Calculated properties

According to rVV10, AgW (#65) (at 2.5 GPa) has a V/N of 16.9 Å3/atom. According to HSE06@PBE, a 2D sheet of SnPbO2 has an electron affinity of 1.98 eV. According to RPBE, Ti2LaKO6 (#38) has an electron band mass of 0.96 mₑ. At the DFT-PBEsol level, BC8 Ge (biaxial ε∥ = -2%, (111) plane) shows a density of states within about 0.2 eV of the Fermi energy of 0.207 states/eV per atom, a strain energy Es of 7.287 meV per atom and an average in-plane stress (tensile positive) of -2.797 GPa. According to DFT-PBE, AlSc2InN4 (#156) has a V/N of 13.9 Å3/atom. According to r2SCAN+SOC, Ca2OsLiO6 (#225) (at 6 GPa) has a density of states within about 0.2 eV of the Fermi energy of 0.409 states/eV per atom. At the DFT-PBEsol level, rutile MoO2 (#136) shows a spin polarization around the Fermi energy of 31.42 % and a maximum local spin moment of 1.658 μB. According to PET-OMat-S (machine-learned potential), PdCoFe2 (#166) has a C44 of 39.54 GPa, a polycrystalline Poisson's ratio ν (Hill average) of 0.390, a polycrystalline longitudinal sound velocity of 4.910 km/s, a transverse elastic wave velocity in the polycrystal of 2.084 km/s and an elastic Debye temperature θD of 301.2 K. At the DFT-PBEsol level, Al2GaSb3 (#44) (+1.5% uniaxial deformation along [010]) (remark: doubtful) shows a one-third of the trace of the high-frequency dielectric tensor of 14.18 and a direction-averaged n(0) of 3.765. According to DFT-PBE, TiO2 (#227) (biaxial ε∥ = +2.25%, (001) plane) has a one-third of the trace of the high-frequency dielectric tensor of 3.189, a direction-averaged n(0) of 1.786 and a birefringence n∥ − n⊥ relative to the optic axis of -0.053. In experiments on unstrained TiO2 (phase not stated), the refractive index is 2.9 (at 488 nm, 298 K) and the size of the birefringence is 0.287 (single crystal). In experiments on unstrained TiO2 (rutile, P42/mnm), the electronic permittivity is 7 (single crystal, direction not clearly stated). At the DFT (LDA) level, InBPAs (P3m1) (-1.6% biaxial strain in the (10-10) plane) shows a V/N of 18.2 Å3/atom. At the MACE-MPA-0 (machine-learned potential) level, Mg2GeZnO4 (Amm2) (remark: without LO-TO splitting) shows a highest Γ-point phonon frequency of 536 1/cm. At the DFT-PBEsol level, TiGeSi2N4O2 (P1) (remark: doubtful) shows an electron band mass of 1.39 mₑ. At the WC level, SnGe3Se4 (#12) (biaxial ε∥ = +0.5%, (001) plane) shows a V/N of 23.6 Å3/atom. At the DFT (r2SCAN) level, ReSSe (#156) shows a density of states within about 0.4 eV of the Fermi energy of 0.674 states/eV per atom. At the PBE+D3(BJ) level, In3GaSe3S (P3m1) (-3% biaxial strain in the (0001) plane) shows a V/N of 26.2 Å3/atom. At the MACE-MPA-0 (machine-learned potential) level, TiHfPb2O6 (#25) shows a lowest optical phonon frequency at Γ (imaginary shown as negative) of -48.27 1/cm. According to hybrid DFT (HSE06), In3Sc4YN8 (#6) (biaxial ε∥ = -2%, (001) plane) has a calculated electronic band gap of 2.20 eV. At the DFT (LDA) level, SnSi4C5 (Imm2) shows a directional harmonic mean hole mass ⟨1/mh*⟩⁻¹ of 0.592 mₑ. According to DFT (r2SCAN), Co6NbW (#123) has a density of states within about 0.2 eV of the Fermi energy of 0.866 states/eV per atom. According to DFT (r2SCAN), Li8Te3O (Pm-3m) has an electron band mass of 0.40 mₑ. According to DFT-PBEsol, tetragonal BaNi2As2 (I4/mmm) (+2.4% uniaxial strain along [110]) has a density of states within about 0.2 eV of the Fermi energy of 0.735 states/eV per atom, a strain energy Es of 1.510 meV per atom and a longitudinal stress in uniaxial tension (+) or compression (−) of 1.176 GPa. At the PET-OMat-S (machine-learned potential) level, Cu2Ni2Co (#160) shows a V/N of 11.1 Å3/atom. According to DFT-PBEsol, Ru3VHf2Si3 (#38) has a magnetic moment of 0.10 μB/atom. According to DFT-PBE, In3Sc3B2N8 (P3m1) (on the lattice of In3Ga3B2N8) has a calculated direct band gap of 0.799 eV. At the PBEsol+D3 level, Ga4AlPAs4 (#8) shows a V/N of 22.3 Å3/atom. According to PET-MAD-S 1.6 (machine-learned potential), NaInCl4 (R-3m) has a lowest optical phonon frequency at Γ (imaginary shown as negative) of -86.62 1/cm. According to MACE-MPA-0 (machine-learned potential), trigonal BaSi2 (P-3m1) (+3% shear strain between [11-20] and [0001]) (remark: without LO-TO splitting) has a highest Γ-point phonon frequency of 351 1/cm. When BaSi2 (orthorhombic, Pnma) is measured, the highest zone-centre phonon is 486 cm⁻¹ (film, Raman microscopy). According to DFT (r2SCAN), SnPdCuAg (#160) (at 12 GPa) has a V/N of 15.1 Å3/atom. At the DFT-PBE level, a 2D sheet of WTaSe4 (uniaxially strained by +1.2% along a shortest lattice vector) shows a density of states within about 0.2 eV of the Fermi energy of 0.512 states/eV per atom, a strain energy Es of 1.378 meV per atom and a uniaxial stress (tension positive) of 1.156 N/m. At the DFT (r2SCAN) level, TiK4CO6 (#5) (remark: doubtful) shows a directional harmonic mean hole mass ⟨1/mh*⟩⁻¹ of 2.608 mₑ. According to DFT-PBE, Al2In3BN6 (#157) (+1% strain along [0001], no Poisson relaxation) has a strain energy Es of 1.302 meV per atom and a longitudinal stress in uniaxial tension (+) or compression (−) of 3.604 GPa.